BEEF-vdW run on Bi8Te3 in R-3m, external pressure of 8 GPa finished: V/N = 31.7 Å3/atom
r2SCAN run on Sc3Ga2Al3As8 in Cmm2 finished: V/N = 24.9 Å3/atom
r2SCAN run on HgAlInSe2Te2 in C2 finished: V/N = 31.1 Å3/atom
PBEsol run on CuCoO2 delafossite finished: V/N = 9.7 Å3/atom [experimental value: volume = 10.05 Å³/atom (diffraction)]
GAM run on In5P3Sb2 in Imm2, +1.5% biaxial strain parallel to (001) finished: V/N = 31.2 Å3/atom
PBEsol run on K2InGaSb2 in Cm finished: V/N = 33.6 Å3/atom
MACE-MPA-0 (machine-learned potential) run on CsAuHgO2 in Cmme finished: V/N = 23.4 Å3/atom
PBEsol run on Sr2Pt3AuGa4 in P-4m2, +1% biaxial strain in the (001) plane finished: V/N = 20.1 Å3/atom
LDA run on WB2 in R-3m finished: V/N = 8.9 Å3/atom [experimental value: WB2 (P6/mmm): volume = 8.03 Å³/atom (diffraction)]
HSE06 run on Ca2LaTaO6 in R-3 finished: V/N = 14.4 Å3/atom
r2SCAN run on cristobalite-type GeO2 in P41212 finished: V/N = 14.7 Å3/atom [experimental value: GeO2 (P42/mnm): volume = 9.22 Å³/atom (diffraction)]
PBEsol run on Mn2Cu9Sb in P4/mmm, external pressure of 3 GPa finished: V/N = 12.5 Å3/atom
PBEsol run on RbPbCl3 in R-3 finished: V/N = 35.4 Å3/atom
SevenNet-l3i5 (machine-learned potential) run on reidite (ZrSiO4) in I41/a finished: V/N = 10.2 Å3/atom [experimental value: volume = 9.81 Å³/atom (diffraction)]
rVV10 run on C8H6BrN3O2 in P-1, +2.4% biaxial strain parallel to (001) finished: V/N = 10.9 Å3/atom [experimental value: unstrained C8H6BrN3O2 (P-1): volume = 11.27 Å³/atom (298 K, diffraction)]
vdW-DF3-opt2 run on WZrSTe3 in P3m1 finished: V/N = 25.2 Å3/atom
HSE06 run on HgCd3Zn4Te8 in R3m finished: V/N = 32.1 Å3/atom
PBEsol run on SnGe5SeTe5 in Cm, +1.5% uniaxial deformation along [001] finished: V/N = 26.4 Å3/atom
HSE06 run on HgInAsS in R3m finished: V/N = 27.3 Å3/atom
PBEsol run on Fe2CdSi in P4/mmm finished: V/N = 12.6 Å3/atom
r2SCAN run on Y2Cr3Al in R-3m (remark: doubtful: a missing or small moment may come from starting with too little spin, or none) finished: V/N = 17.3 Å3/atom
PBEsol run on CdSiAs2 in Amm2 finished: V/N = 24.4 Å3/atom
r2SCAN run on Y8Te3 in R-3m, external pressure of 2 GPa finished: V/N = 31.1 Å3/atom
vdW-DF-C09 run on NiPtSi2 in Pmc21 finished: V/N = 13.6 Å3/atom
PBEsol run on Sr2HfPbSe6 in P4mm finished: V/N = 29.9 Å3/atom
PBEsol run on Co2NiCu2Al5 in Cm finished: V/N = 12.9 Å3/atom
PBEsol run on Ca5Ga4Pb in P4/mmm finished: V/N = 24.6 Å3/atom
r2SCAN run on Ga in R-3m finished: V/N = 17.8 Å3/atom [experimental value: Ga (Cmcm): volume = 18.63 Å³/atom (220 K, diffraction)]
PET-OMat-S (machine-learned potential) run on La4Sc4Ge4CN in Cmmm finished: V/N = 22.8 Å3/atom
MACE-MPA-0 (machine-learned potential) run on Hf4VCrN4 in Cm finished: V/N = 12.6 Å3/atom
PET-MAD-S 1.6 (machine-learned potential) run on CuTlSeS in P-4 finished: V/N = 23.8 Å3/atom
PBEsol run on HfScCu2Si2 in P21/m, -2.4% biaxial strain parallel to (100) finished: V/N = 14.6 Å3/atom